Computed values

Ag2MoPd9 (P4/mmm, tetragonal), Pt_Pd (site 1 of 4), 1 in 18 by r2SCAN meta-GGA -> a 3.932 Å, unit-cell parameter c 11.86 Å, average distance from the dopant site to its 12 nearest neighbors 2.740 Å, ΔV_atom/V_atom 0.086 %
Co7Cu4Ru3 (P3m1, trigonal), Pd_Cu (next to 3 Co, 6 Cu and 3 Ru), 8.33% Pd by DFT (PBEsol) -> a 2.563 Å, unit-cell parameter c 28.48 Å, average distance from the dopant site to its 12 nearest neighbors 2.601 Å, ΔV_atom/V_atom 0.698 %
RuB (P-6m2) by r2SCAN meta-GGA -> a 2.857 Å, unit-cell parameter c 2.845 Å, density 9.242 g/cm^3, mean nearest-neighbour (NN) spacing 2.178 Å, shortest interatomic contact 2.178 Å; vs experiment: a = 2.851, c = 2.855 Å (experimental value quoted from the source's ref. 10)
silica (SiO2) (P6322, hexagonal), Fe_Si, 1 in 12 by r2SCAN meta-GGA -> a 5.050 Å, unit-cell parameter c 8.671 Å, average distance from the dopant site to its 4 nearest neighbors 1.784 Å, ΔV_atom/V_atom 1.289 %
Cr3Au5 (Cmmm), Cu substituting for Cr (8-fold site), 16.7% Cu by r2SCAN meta-GGA (remark: not the ground state) -> a 7.540 Å, b 8.394 Å, unit-cell parameter c 4.227 Å, average distance from the dopant site to its 8 nearest neighbors 2.741 Å, ΔV_atom/V_atom -2.015 %
KCu3Se2 (C2/m) by r2SCAN meta-GGA -> a 15.17 Å, b 3.995 Å, unit-cell parameter c 8.398 Å
Cu3SbSe4 (I-42m, tetragonal) by r2SCAN meta-GGA -> a 5.664 Å, unit-cell parameter c 11.29 Å; vs experiment: a = 5.654 Å
D03 Fe3Ge, Ag_Fe (next to 8 Fe), 1 in 24 by DFT (PBEsol) -> a 5.665 Å, average distance from the dopant site to its 8 nearest neighbors 2.498 Å, ΔV_atom/V_atom 1.774 %
AgHg3O6Sb (R-3c, rhombohedral) by r2SCAN meta-GGA -> a 9.656 Å, unit-cell parameter c 12.59 Å, density 9.091 g/cm^3, mean nearest-neighbour (NN) spacing 2.066 Å, mean separation ⟨d⟩ between antimony and its 6 closest neighbors 2.003 Å; vs experiment: a = 9.627, c = 12.601 Å (293 K, diffraction)
Ti7C3N4 (R-3m), Zr substituting for Ti (site 2 of 4), 4.76% Zr by r2SCAN meta-GGA -> a 3.034 Å, unit-cell parameter c 52.13 Å, average distance from the dopant site to its 6 nearest neighbors 2.225 Å, ΔV_atom/V_atom 1.476 %
SrI2 (R-3m), Br substituting for I (site 2 of 2), 1 in 16 by HSE06+D3 -> a 4.786 Å, average distance from the dopant site to its 3 nearest neighbors 3.082 Å, ΔV_atom/V_atom -1.202 %
Au2Ti (I4/mmm, tetragonal), Al_Au, 1 in 18 by r2SCAN meta-GGA -> a 3.435 Å, unit-cell parameter c 8.587 Å, average distance from the dopant site to its 10 nearest neighbors 2.820 Å, ΔV_atom/V_atom 0.074 %